DFT results

r²SCAN run on clinopyroxene NaTiSi2O6 (remark: the magnetic order is undecided) finished: max. atomic moment = 0.69 μ_B, spontaneous magnetization = 0.11 T, energy gain of the FM state over the most stable alternative spin configuration = 0.0 meV per magnetic atom
r²SCAN run on (110) tetragonal Ba2ThTaO6 surface [I4/m] finished: work function φ = 2.15 eV
r2SCAN+rVV10 run on tetragonal CuAlP4 [P41] finished: total magnetic moment per atom = 0.00 μ_B/atom
HSE run on rhombohedral Ca7Sb8O27 [R3m] finished: total magnetic moment per atom = 0.00 μ_B/atom
HSE run on SnGe6Si [R3m] finished: calculated bandgap = 0.29 eV
r²SCAN run on tetragonal MgAl2O4 [I41/amd] finished: atomic volume = 9.3 Å^3/atom; vs observed: MgAl2O4 (Fd-3m): volume 9.42 Å³/atom (diffraction)
optB86b-vdW run on triclinic Mo3SClF23 [P1] finished: theoretical density = 3.11 g/cm3
r²SCAN run on hexagonal WReC [P63mc] finished: modulus of rigidity (G) = 174 GPa, Young's modulus = 453 GPa
DD-r2SCANH with spin-orbit coupling run on YScSe3 [Fddd] finished: Eg^dir − Eg (DD-r2SCANH) = 0.12 eV
r²SCAN run on K2NiF4-type Pr2NiO4 finished: area-averaged γ of the equilibrium crystal shape (ECS) = 1.13 J m-2, Wulff area fraction of the main facet family = 45 %, degree of flatness of the equilibrium particle shape = 1, elongation of the crystal's equilibrium form = 1.45, E_f of a 5 nm nanoparticle = -2.744 eV atom⁻¹
r²SCAN run on CdBe2Se3 [Cmc21], (110) surface finished: surface formation energy = 0.41 J m-2
r²SCAN run on tetragonal Ta2WAu [P42/mmc] finished: total magnetic moment per atom = 0.00 μ_B/atom
r2SCAN+rVV10 run on rock-salt MgSe [Fm-3m] finished: theoretical density = 4.23 g/cm3, signed distance to the hull of all other phases (positive above) = -719 meV atom⁻¹, cohesion energy = 3.73 eV atom⁻¹; vs observed: density 4.21 g/cm³ (rock salt); MgSe (phase not stated): cohesive energy 3.43 eV per atom (heats of formation)
r2SCAN+rVV10 run on orthorhombic NaCaO(OH) [Cmcm] finished: exfoliation energy = 21.8 meV/Å^2
r2SCAN+rVV10 run on orthorhombic MgCdZnTeO6 [Pna21] finished: modulus of rigidity (G) = 49 GPa, Young's modulus = 132 GPa
r2SCAN+rVV10 run on monoclinic BiS2 [C2/m] finished: E_f = -0.34 eV atom⁻¹
r²SCAN run on tetragonal AlHf4Ta2N8 [I4/mmm] finished: E_f = -1.61 eV atom⁻¹
GGA-PBEsol run on ScNi4Si [Cmmm], (130) surface, no spin finished: work function φ = 4.57 eV
r²SCAN run on orthorhombic Sr8La4Cu3O6N6 [Immm] finished: E_surf for the lowest-energy termination of the most easily formed face = 0.58 J m-2
r²SCAN run on CeZr6Sn16TcO48 [P3] (remark: the magnetic order is undecided) finished: max. atomic moment = 1.73 μ_B, spontaneous magnetization = 0.04 T, energy gain of the FM state over the most stable alternative spin configuration = 0.0 meV per magnetic atom
r²SCAN run on Nd5NSe4 [C2/m] (remark: 4f moments left out) finished: total magnetic moment per atom = 0.00 μ_B/atom
r²SCAN run on Sr2EuBiO6 [P21/c] (remark: the magnetic order is undecided) finished: max. atomic moment = 5.94 μ_B, spontaneous magnetization = 0.46 T, energy gain of the FM state over the most stable alternative spin configuration = 1 meV per magnetic atom
r²SCAN run on (10-11) rhombohedral Sr3Sc2Te2O12 surface [R-3] finished: surface formation energy = 1.36 J m-2
r2SCAN+rVV10 run on Hg23Se3 [P3m1] finished: atomic volume = 26.2 Å^3/atom